Calculated properties

Compound & Space group & Case & expt. & Functional & Remark & Result \\
\hline
monoclinic Y$_5$Ge$_4$Se$_{14}$ & C2/m & - & - & r2SCAN+rVV10 & - & G 14 GPa; elastic modulus (E) 35 GPa \\
monoclinic Lu$_4$In$_2$Se$_7$ & P2$_1$/m & - & - & r2SCAN+rVV10 & - & net magnetization 0.0 Bohr magnetons per atom \\
triclinic MnCo$_5$Pt$_4$ & P$\bar{1}$ & - & - & r2SCAN & - & largest atom-resolved magnetic moment 3.76 Bohr magnetons; net magnetization 1.34 T; magnitude of the spin polarization at the Fermi level 32 %; energy of the lowest non-ferromagnetic order relative to the ferromagnetic state 22.4 meV per magnetic atom \\
tetragonal In$_2$AsSe & P4/mmm & - & - & r2SCAN & - & lowest E$_f$ (antisite pair) 1.93 eV \\
triclinic Gd$_3$AuO$_6$ & P$\bar{1}$ & - & - & r2SCAN & - & G 62 GPa; elastic modulus (E) 162 GPa \\
ZrAsP & P4/nmm & - & - & r2SCAN & - & bulk modulus 124 GPa \\
Heusler Pd2MnAl & Fm-3m & (111) surface & - & r2SCAN & - & E$_{surf}$ 1.6 J m-2 \\
rhombohedral RbTl$_3$Cl$_2$F$_2$ & R$\bar{3}$m & - & - & DD-RSH-CAM with spin-orbit coupling & - & offset of the lowest direct gap above the band gap calculated with DD-RSH-CAM 0.04 eV \\
triclinic Ca$_2$Cu$_6$Pt$_7$AuO$_{24}$ & P$\bar{1}$ & - & - & r2SCAN & the magnetic order is undecided & net magnetization 0.1 Bohr magnetons per atom \\
hexagonal ScMn$_6$Sn$_6$ & P6/mmm & - & ordered moment 2.19 μB (for Mn, 2 K, neutron diffraction) & r2SCAN & the magnetic order is undecided & largest atom-resolved magnetic moment 3.57 Bohr magnetons; net magnetization 0.00 T; magnitude of the spin polarization at the Fermi level 0.00 %; energy of the lowest non-ferromagnetic order relative to the ferromagnetic state -3 meV per magnetic atom \\
manganotapiolite (MnTa$_2$O$_6$) & - & - & - & HSE06 & - & net magnetization 0.0 Bohr magnetons per atom \\
Al3F11 & I41/amd & - & - & r2SCAN & - & net magnetization 0.0 Bohr magnetons per atom \\
monoclinic NaV$_2$O$_5$ & C2/m & - & - & r2SCAN & - & bulk modulus 56 GPa \\
tetragonal Ba$_2$PdC$_4$ & I4/mmm & - & - & r2SCAN & - & average volume per atom 22 A^3/atom \\
orthorhombic GdBO$_3$ & Pnma & - & - & r2SCAN, with HSE06's ε∞ & - & highest phonon frequency at Γ with the non-analytical term correction 1441 cm-1 \\
Ti3CO & P3112 & - & - & r2SCAN & - & calculated electronic band gap 0.0 eV \\
rhombohedral Zr$_4$TlC$_2$Bi$_3$ & R$\bar{3}$m & - & - & r2SCAN & - & mass density 8.93 g/cm^3; formation energy with respect to competing phases 23 meV/atom; energy of cohesion 5.32 eV/atom; electronic density of states at the Fermi level N(E$_F$) 0.31 per eV per atom \\
Ir8As8Te3Se5 & R3 & (01-15) surface & - & r2SCAN+rVV10 & may be polar & E$_{surf}$ 1.8 J m-2 \\
monoclinic CoAlO$_3$ & C2/m & - & - & r2SCAN & - & G 103 GPa; elastic modulus (E) 264 GPa \\
orthorhombic Na$_2$CuAs & Cmcm & - & - & r2SCAN & - & average volume per atom 21 A^3/atom \\
monoclinic GeIrSe & P2$_1$/c & - & - & r2SCAN & - & calculated smallest direct gap 0.90 eV \\
monoclinic LaYCu$_6$Ga$_4$Rh$_4$O$_{24}$ & P2/m & - & - & r2SCAN & - & average volume per atom 10 A^3/atom \\
tetragonal Sm$_5$TlSi$_2$ & I4/mcm & - & - & r2SCAN+rVV10 & 4f moments left out; the magnetic order is undecided & largest atom-resolved magnetic moment 0.03 Bohr magnetons; net magnetization 0.02 T; magnitude of the spin polarization at the Fermi level 10 % \\
Y6SiTe7 & P-1 & - & - & r2SCAN+rVV10 & - & bulk modulus 44 GPa \\